formula & space group & case & theory & remark & result & expt. \\
\hline
BeAl2O4 & Pnma & - & revPBE & of the electrons alone, at long wavelengths & refractive index 1.78; birefringence 0.00957 & refractive index 1.745 (chrysoberyl, at 589 nm), size of the birefringence 0.009 (chrysoberyl, single crystal, natural gem) \\
Heusler NbNi2Sn & - & - & optB88-vdW & - & formation energy -0.19 eV/atom & - \\
antifluorite Be2C & - & - & revPBE & - & elastic constant C33 558 GPa; elastic constant C44 195 GPa; elastic constant C66 195 GPa & - \\
marcasite FeTe2 & - & with r2SCAN cell and atomic positions & r2SCAN with spin-orbit coupling & - & computed band gap 0.40 eV & band gap 0.92 eV (thermal gap) \\
CoTiO3 & R-3 & - & revTPSS & in its own antiferromagnetic order & net magnetic moment 0.00 μB/atom & - \\
perovskite O3TiY & - & - & RPBE & the same as without the splitting, since it is a metal in RPBE & highest phonon at Γ with LO-TO splitting 490 cm⁻¹ & - \\
pyrochlore O7Sn2Ta2 & - & - & r2SCAN+D3 & - & computed least direct gap 1.78 eV & - \\
rock-salt PbSe & Fm-3m, #225 & - & revPBE & of the electrons alone, at long wavelengths & refractive index 4.30; birefringence 0.000 & refractive index 4.6 (at 3000 nm) \\
KSbSe2 & P-1, #2 & - & rVV10 & - & lattice constant a 6.462 Å; lattice constant b 6.463 Å; lattice constant c 12.621 Å; cell angle α 98.74 degrees; cell angle β 98.49 degrees; cell angle γ 102.13 degrees & - \\
alpha-BiFeO3 & - & - & rev-vdW-DF2 & - & bulk modulus 111 GPa & bulk modulus 100 GPa (powder, synchrotron XRD in a diamond anvil cell at room temperature) \\
Heusler Co2SiTi & - & - & rVV10 & - & formation energy -0.62 eV/atom & formation enthalpy -245 kJ/mol (give or take 0.018, at 298 K, by direct synthesis calorimetry) \\
C15 TaV2 & Fd-3m, #227 & - & DFT (PBE) & - & bulk modulus 198 GPa & bulk modulus 200 GPa (C15, at low temperatures) \\
rock-salt SeSr & Fm-3m, #225 & - & PET-OMAD, Reuss's bound at 300 K, on a structure that the potential relaxed and DFT didn't & - & bulk modulus 41 GPa & bulk modulus 43 GPa (NaCl type, mean cation polyhedral modulus, equals crystal's by symmetry) \\
monoclinic BLiO2 & - & - & revPBE+D3 & - & lattice constant a 5.918 Å; lattice constant b 4.381 Å; lattice constant c 6.262 Å; cell angle β 117.51 degrees & a = 5.853, b = 4.346 Å (monoclinic, infinite BO2 chains, single crystal, P2_1/c setting, single-crystal XRD, on the paper's own axes) \\
Bi2CaMg2 & P-3m1, #164 & - & r2SCAN-L & - & formation energy -0.62 eV/atom & - \\
cubic Laves phase Ir2Nd & - & - & DFT-LDA & - & formation energy -0.69 eV/atom & formation enthalpy -203 kJ/mol (give or take 0.016, by direct synthesis calorimetry) \\
MnPd & Pm-3m, #221 & - & B3LYP & in its own antiferromagnetic order & net magnetic moment 0.00 μB/atom & - \\
sulvanite Cu3S4V & - & - & OFR2 & - & volume 19.0 Å³/atom & volume 19.59 Å³/atom (diffraction) \\
alpha-NaFeO2-type BiKSe2 & - & - & BEEF-vdW & - & formation energy -0.82 eV/atom & - \\
magnesiochromite (Cr2MgO4) & - & - & HSEsol & - & lattice constant a 8.262 Å & a = 8.329 Å (cubic spinel, 57.1 K, synchrotron X-ray powder diffraction) \\
half-Heusler ZrNiSn & F-43m & on the r2SCAN structure & diffusion Monte Carlo & - & cohesive energy 4.96 eV per atom & - \\
BaHgSe2 & Pmc2_1, #26 & - & DFT (PBE) & - & lattice constant a 4.439 Å; lattice constant b 15.126 Å; lattice constant c 7.720 Å & a = 4.358, b = 14.881, c = 7.59 Å (153 K, diffraction, on the paper's own axes) \\
PbCl2-type ThS2 & Pnma & - & LAK & - & volume 23.5 Å³/atom & volume 22.25 Å³/atom (diffraction) \\
perovskite F3KNi & - & - & r2SCAN+D4 & - & spin moment of Ni 1.68 μB & ordered moment 2.2 μB (perovskite, for Ni) \\
Na2O13Ti6 & C2/m, #12 & - & vdW-DF2 & - & formation energy -3.21 eV/atom & formation enthalpy -6320 kJ/mol, or -3.12 eV/atom (powder, 298.15 K, hydrofluoric acid solution calorimetry) \\
orthorhombic O3PbSr & Pnma, #62 & - & optB88-vdW & - & lattice constant a 6.091 Å; lattice constant b 8.423 Å; lattice constant c 5.921 Å & a = 5.955 Å (298 K, powder XRD, on the paper's own axes) \\
rutile TiO2 & P42/mnm & - & DFT (PBEsol) & - & elastic constant C33 500 GPa; elastic constant C44 120 GPa; elastic constant C66 229 GPa & C33 484 GPa (single crystal, 300 K), C44 123.9 GPa (rutile, single crystal), C66 192 GPa \\
BrCuSe3 & Pmna, #53 & - & LDA, Reuss's bound, as under hydrostatic pressure & - & bulk modulus 19 GPa & - \\
B2 IrZr & - & - & optB86b-vdW & - & lattice constant a 3.286 Å & a = 3.318 Å (B2) \\
hcp Zn & - & - & vdW-DF3-opt2 & - & volume 15.0 Å³/atom & volume 15.21 Å³/atom (diffraction) \\
B2 ScAg & Pm-3m & on the r2SCAN structure & RPA & - & cohesive energy 3.58 eV per atom & - \\
cubic NV & - & - & PBE+U & - & bulk modulus 220 GPa & NV (Fm-3m): bulk modulus 267.7 GPa (film, from elastic constants measured by line-focus acoustic microscopy) \\